Computed values

crystal & space group & system & functional & result & measured \\
\hline
cubic TiFe4Ir & F-43m, #216 & magnetic configuration: parallel & TM & density of states within about 0.2 eV of the Fermi energy 1.077 states/eV per atom; degree of spin polarisation around EF -32.86 %; maximum local spin moment 1.935 Bohr magnetons & - \\
Ca2SeF2 & P-3m1 & - & DFT-r2SCAN & single-crystal elastic constant C33 131.1 GPa; single-crystal elastic constant C44 46.35 GPa; Hill-averaged Poisson ratio 0.254; polycrystalline longitudinal sound velocity 5.723 km/s; polycrystalline transverse sound velocity 3.287 km/s; Debye temperature derived from elastic moduli 411.5 K & - \\
Ga3PAs2 & I-4m2 & - & SevenNet-0+D3(BJ) (machine-learned potential) & formation energy from the elements -0.34 eV/atom & - \\
LiIrSi2O6 & R3 & - & DFT-HSE06 & me* 0.63 m_e & - \\
trigonal Sn3Br4I2 & P-3m1, #164 & biaxially strained by -1% in the (0001) plane & DFT-r2SCAN & hole conductivity effective mass (directional harmonic mean) 1.359 m_e & - \\
rhombohedral CaCu2Ga & R-3m, #166 & - & DFT-r2SCAN & mass per unit volume 5.198 g/cc; ⟨dNN⟩ 2.552 Å; lattice constant a 4.198 Å; c lattice constant 14.88 Å; Ga-site bond length averaged over the 6 nearest neighbours 2.452 Å & - \\
tetragonal CuInTe2 (copper indium telluride) & I-42d, #122 & biaxially strained by +1% in the (001) plane & DFT-r2SCAN & cell volume per atom 30.6 Å³ per atom & unstrained CuInTe2 (I-42d): volume = 29.33 Å³/atom (diffraction) \\
C10F8 & P21/c & - & r²SCAN+D3(BJ) & me* 6.96 m_e & - \\
tetragonal PtMn8 & I4/mmm, #139 & - & DFT-r2SCAN & cell volume per atom 11.0 Å³ per atom & - \\
trigonal NbW3Se5Te3 & P3m1, #156 & -1.5% [0001] uniaxial strain & MGGAC & density of states within about 0.4 eV of the Fermi energy 0.220 states/eV per atom & - \\
rhombohedral Hf3Zr3PtCu & R3, #146 & - & DFT-HSE06 & formation energy from the elements -0.23 eV/atom & - \\
monoclinic MoAs2 (molybdenum diarsenide) & C2/m, #12 & - & DFT-r2SCAN & cell volume per atom 17.0 Å³ per atom & MoAs2 (C2): volume = 16.77 Å³/atom (diffraction) \\
rhombohedral NaIn2TiCl6 & R-3, #148 & - & BLYP & calculated E_gap 0.00 eV & - \\
In5GaP3Sb3 & P3m1 & on the lattice of In5GaAs3Sb3 & DFT-HSE06 & calculated E_gap 0.00 eV & - \\
KCu4S3 & P4/mmm & +2% biaxial strain in the (001) plane, other dimensions held & DFT-r2SCAN & ⟨dNN⟩ 2.463 Å; minimum distance from Cu to its nearest neighbors 2.306 Å; maximum first-shell bond length around copper 2.931 Å & - \\
trigonal ordered In0.5Sc0.5N & P3m1, #156 & - & DFT-r2SCAN & me* 0.16 m_e & - \\
monoclinic CoNiSi2 & P2_1, #4 & biaxially strained by +2.4% in the (010) plane & BLYP & calculated E_gap 0.00 eV & - \\
tetragonal CrPd3 & I4/mmm, #139 & biaxially strained by -2.4% in the (001) plane & rMS-RPBEl & calculated E_gap 0.00 eV & - \\
tetragonal Hg2PbSiAs4 & I-42m, #121 & - & DFT-r2SCAN & cell volume per atom 27.1 Å³ per atom & - \\
monoclinic C10H10Br4 & P2_1/c, #14 & P = 2 GPa & DFT (LDA) & calculated smallest direct gap 2.688 eV & - \\
Nb3Ag & P4/nmm & - & DFT-PBEsol & minimum optical phonon frequency ω_min at the Γ point (imaginary modes negative) 47.50 cm-1 & - \\
CsCaSbCl6 & P312 & +0.5% biaxial strain in the (0001) plane & MGGAC & strong-absorption onset (α = 10 μm⁻¹) 4.189 eV; reflectance at 589 nm 7.685 %; refractive index at a wavelength of 589 nm 1.767; extinction coefficient κ (λ = 589 nm) 0.000; refractive index at a wavelength of 193 nm 2.029; extinction coefficient κ (λ = 193 nm) 0.642 & - \\
monoclinic Mn3FeSn2F12 & C2, #5 & - & DFT-PBEsol & formation energy from the elements -2.14 eV/atom & - \\
tetragonal Ni3In & I4/mmm, #139 & - & PET-OMat-S (machine-learned potential) & formation energy from the elements -0.05 eV/atom & Ni3In (P63/mmc): formation enthalpy = -47.1 kJ/mol (at 298 K) \\